Calculations on orthorhombic ordered InP0.2As0.4Sb0.4 (Imm2) (+1.2% [100]/[001] shear strain) with GGA-PBEsol (remark: without LO-TO splitting) yield a highest-frequency Γ mode without LO–TO splitting of 305 cm^-1.
Calculations on trigonal Al2MoTa3C2 (P3m1) with PET-OMAD-S (machine-learned potential) yield a mean atomic volume of 13.9 Å³/atom.
Calculations on trigonal BiNiRbF6 (P3) with DFT-LDA yield a magnetization M of 0.22 Bohr magnetons per atom.
With AK13, we obtain for monoclinic YSbV2O8 (P2) (remark: doubtful) a harmonic mean of the directional hole effective masses of 2.172 m₀.
With CHGNet 0.3.0+D3(BJ) (machine-learned potential), we obtain for orthorhombic SrSnO3 (strontium stannate) (Cmcm) (uniaxial strain ∥ [100]: +1.6%, transverse dimensions constant) an energy relative to the unstrained structure of 2.297 meV/atom and an axial stress under uniaxial loading (tensile positive) of 3.485 GPa.
Calculations on rhombohedral HgMnSe2 (R-3m) with HSE06 hybrid DFT yield a near-Fermi-level density of states (DOS, window half-width ≈ 0.2 eV) of 0.116 states/eV per atom, a spin polarisation of the electronic states near the Fermi level of 99.75 % and a highest spin magnetic moment among all atomic sites of 3.796 μ_B.
Calculations on Ti5Pt3 (P-4m2) with vdW-DF yield a near-Fermi-level density of states (DOS, window half-width ≈ 0.2 eV) of 0.774 states/eV per atom.
Calculations on monoclinic MgSe2 (C2/m) with GGA-PBEsol yield an enthalpy of formation of -0.73 eV per atom.
Calculations on cubic AuYSr2O6 (Fm-3m) with optPBE-vdW yield an incompressibility of 132 GPa.
Calculations on rhombohedral ZnCuAuBa (R3m) with GGA-PBEsol yield an elastic Debye temperature θD of 186.4 K.
With DFT-LDA, we obtain for trigonal Nb3TaCN3 (P3m1) a near-Fermi-level density of states (DOS, window half-width ≈ 0.2 eV) of 0.356 states/eV per atom.
Calculations on Na2Ga2OSe3 (C2) with r2SCAN meta-GGA yield a mean atomic volume of 22.3 Å³/atom.
Calculations on orthorhombic Li5NCl2 (Immm) (lattice fixed to that of Li5NBr2) with M08-SO yield a theoretical energy band gap of 4.71 eV.
With r2SCAN meta-GGA, we obtain for monoclinic Al2Cu2Ag (Cm) a ρ(300 K) of 8.4 μΩ·cm.
With r2SCAN meta-GGA, we obtain for BaSr5Mg2Ag4 (I4/mmm) an enthalpy of formation of -0.16 eV per atom.
With HSE12s, we obtain for FeSi-type chromium monosilicide a near-Fermi-level density of states (DOS, window half-width ≈ 0.2 eV) of 0.479 states/eV per atom.
Calculations on triclinic ordered SrMo0.5W0.5O3 (P-1) with r2SCAN meta-GGA (remark: doubtful: the cell and its end members may not have kept one structure) yield a mixing enthalpy with respect to C2/m SrMoO3 and C2/m SrWO3 of -18.96 meV/atom.
Calculations on cubic SnTi3 (Pm-3m) (under biaxial strain of -0.8% in the (001) plane) with PET-OMat-S (machine-learned potential) yield an energy relative to the unstrained structure of 0.132 meV/atom and a half-trace of the in-plane stress tensor (compression negative) of -0.087 GPa.
With GGA-PBEsol, we obtain for Fr2RbBiH5F (I4mm) a theoretical energy band gap of 2.00 eV.
Calculations on hexagonal ScHf2N (P6_3/mmc) (-2.4% strain applied along the [11-20] axis) with HSE06 hybrid DFT yield a near-Fermi-level density of states (DOS, window half-width ≈ 0.2 eV) of 0.509 states/eV per atom, an energy relative to the unstrained structure of 8.301 meV/atom and an axial stress under uniaxial loading (tensile positive) of -6.455 GPa.
Calculations on Rb2BaThSe4 (P2/m) with rev-vdW-DF2 yield a theoretical minimum direct energy gap of 1.943 eV.
With GGA-PBEsol, we obtain for tetragonal ordered Sr0.8Ca0.2S (I4/mmm) a static dielectric constant ε0 of 12.2.
With HSE06 hybrid DFT, we obtain for hexagonal BiTeF (P6_3mc) a theoretical minimum direct energy gap of 1.984 eV.
Measurements on Y4Ba3O9 (R3) find a band gap of 5.59 eV (powder, diffuse reflectance). With DD-r2SCANH+SOC, we obtain for rhombohedral Y4Ba3O9 (R3) a theoretical energy band gap of 5.95 eV.